First-principles data

AM05 gives defect chalcopyrite In2HgTe4 a heat of formation of -0.3 eV atom⁻¹.

Experiment gives BiAgP2S6 (P-1) a band gap of 1.7 eV (powder, 295 K, diffuse reflectance). r²SCANh predicts that BiAgP2S6 in P-1 has a calculated smallest valence-to-conduction band separation at the same k-point of 2.21 eV.

r²SCAN gives PtTe in R-3m a heat of formation of -0.4 eV atom⁻¹.

Experimentally, Y2SiO5 (C2/c) has an electronic permittivity of 3.11 (least principal value, infrared generalized ellipsometry). revPBE gives X2-Y2SiO5 in C2/c an ε_inf of 3.45.